At the r²SCAN level, Mg6TeSe5 (space group C2/m, no. 12) shows a hole mass (harmonic mean over directions) of 0.406 m_e, a shear modulus (Hill average) of 43.08 GPa, a Young's modulus (Hill average) of 105.1 GPa, a Poisson's ratio (Hill average) of 0.220 and a longitudinal speed of sound in a polycrystal of 5.273 km/s.
According to GW (G0W0@r²SCAN), Mg2Cd3S2Te3 (space group R3m, no. 160) (on the lattice of Mg2Zn3S2Te3) has a computed band gap of 1.64 eV.
According to HSE06, HgZn3S2Se2 (space group R3m) (+2% biaxial strain in the (0001) plane) has a computed band gap of 1.19 eV.
According to optB88-vdW, Sr2Cu2Al (space group R-3m, no. 166) (+2.4% biaxial strain in the (0001) plane) has a density of states within about 0.2 eV of the Fermi level of 0.678 states/eV per atom.
At the GW (G0W0@PBEsol) level, PbCd2HgSe4 (space group Aem2) shows a computed band gap of 1.44 eV.
According to GGA-PBEsol, Ru4Ni5 (space group I4/m, no. 87) has a volume of 12.0 Å³/atom.
According to r²SCAN, SrPdPb3 (space group I4mm, no. 107) has a shear modulus (Hill average) of 5.06 GPa, a Young's modulus (Hill average) of 14.70 GPa, an elastic constant C11 of 55.00 GPa, an elastic constant C12 of 52.50 GPa, an elastic constant C13 of 47.61 GPa and an elastic constant C33 of 65.99 GPa.
According to SOGGA, Fe2PtAl3 (space group P4/mmm, no. 123) (+1% uniaxial strain along [100]) has a volume of 12.3 Å³/atom.
According to LDA, Fe6InSi (space group R-3m, no. 166) (spins ferromagnetic) has a formation energy of -0.10 eV/atom.
According to LDA, C2H8ZnN2O4Te2 (space group P21/c) (at 8 GPa) (remark: doubtful) has a hole mass (harmonic mean over directions) of 0.783 m_e.
According to GGA-PBEsol, Co3PtNi2 (space group P2/m, no. 10) (+2.25% uniaxial strain along [010]) has a density of states within about 0.2 eV of the Fermi level of 1.205 states/eV per atom, a spin polarisation near the Fermi level of -70.74 %, a largest spin moment on one atom of 1.771 μB, an energy relative to the unstrained cell of 6.166 meV/atom and a uniaxial stress, positive in tension of 7.230 GPa.
According to GGA-PBEsol, BiP (space group P21/m, no. 11) (at 0.5 GPa) has a density of 8.258 g/cm³, a mean distance to the nearest neighbour of 2.555 Å and a shortest distance from Bi to another atom of 2.892 Å.
According to GGA-PBEsol, Ca3Ga2O6 (space group I4/mmm, no. 139) has a volume of 12.2 Å³/atom.
According to MACE-MPA-0 (machine-learned potential), Ag3BiO4 (space group Aem2, no. 39) (remark: doubtful) has a shear modulus (Hill average) of 14.07 GPa, a Young's modulus (Hill average) of 38.37 GPa, a highest zone-centre vibration of the computed cell of 440.0 cm⁻¹, an energy relative to the I-42m order of -55.80 meV/atom, a Poisson's ratio (Hill average) of 0.364 and a longitudinal speed of sound in a polycrystal of 2.854 km/s.
At the GGA-PBEsol level, MnPt2Pd8 (space group C2/m, no. 12) (spins ferromagnetic) shows a longitudinal speed of sound in a polycrystal of 4.721 km/s, a transverse speed of sound in a polycrystal of 2.245 km/s and an elastic Debye temperature of 308.1 K.
According to MACE-MPA-0 (machine-learned potential), LaTaN2O (space group Fmmm, no. 69) (started as Fmmm) has a volume of 13.3 Å³/atom.
At the GLLB-SC level, Al2PSb (space group I-42d) (-2.4% uniaxial strain along [100], other dimensions held) shows a hole mass (harmonic mean over directions) of 0.348 m_e.
At the GGA-PBEsol level, HoSCl (space group Pmmn, no. 59) shows a magnetic moment of 1.33 μB/atom.
At the Stillinger-Weber (force field) level, ordered Cd0.5Zn0.5S (space group P-4m2, no. 115) (+1.6% biaxial strain in the (110) plane, other dimensions held) shows an energy relative to the unstrained cell of 5.254 meV/atom and a mean in-plane stress, positive in tension of 2.280 GPa.
According to vdW-DF-cx, IrO2 (space group Pa-3) (+3% biaxial strain in the (001) plane) has a density of states within about 0.4 eV of the Fermi level of 0.640 states/eV per atom.
According to GFN1-xTB (tight binding), Ge3Si8C (space group P3m1) has a volume of 20.7 Å³/atom.
According to GAM, PbCoS2 (space group P4/nmm, no. 129) (spins alternating (100) planes) has a density of states within about 0.4 eV of the Fermi level of 0.645 states/eV per atom.
According to MN15-L, MnGeN2 (space group R-3m, no. 166) (remark: not the ground state) has a magnetic moment of 0.00 μB/atom.
According to HSE06+D3(BJ), C7H5BrSe2 (space group P21, no. 4) has an electron effective mass of 2.24 m_e.
According to LDA, MoCo (space group Pmma, no. 51) has a density of states within about 0.4 eV of the Fermi level of 0.951 states/eV per atom.
According to MACE-MPA-0 (machine-learned potential), FeCo3Pd (space group P-1, no. 2) (+1% uniaxial strain along [010]) has an energy relative to the unstrained cell of 0.693 meV/atom and a uniaxial stress, positive in tension of 1.833 GPa.
At the GGA-PBEsol level, FrCrF6 (space group R-3m, no. 166) (spins ferromagnetic) shows a spin polarisation near the Fermi level of 99.52 % and a largest spin moment on one atom of 0.980 μB.
At the mBEEF level, Sn2GeC (space group P-6m2) shows a density of states within about 0.2 eV of the Fermi level of 0.363 states/eV per atom.
At the SCAN level, TiNiCo2 (space group P4/mmm, no. 123) (at 2.5 GPa) (remark: doubtful) shows a volume of 11.4 Å³/atom.
At the v2-sregTM level, MgMnSn (space group P4/nmm, no. 129) (spins alternating (001) planes) shows a density of states within about 0.4 eV of the Fermi level of 0.568 states/eV per atom and a largest spin moment on one atom of 2.480 μB.
According to PBEsol+SOC, Fe3Pt (space group P2/m, no. 10) has a density of states within about 0.2 eV of the Fermi level of 0.775 states/eV per atom, a largest spin moment on one atom of 2.690 μB and a largest orbital moment on one atom, in size of 0.063 μB. When Fe3Pt (Pm-3m) is measured, the ordered moment is 2.7 μB (for Fe).
According to GGA-PBEsol, Ti2Ta5 (space group R-3m, no. 166) (+2% uniaxial strain along [11-20], other dimensions held) has a density of states within about 0.2 eV of the Fermi level of 1.677 states/eV per atom, an energy relative to the unstrained cell of 5.115 meV/atom and a uniaxial stress, positive in tension of 4.750 GPa.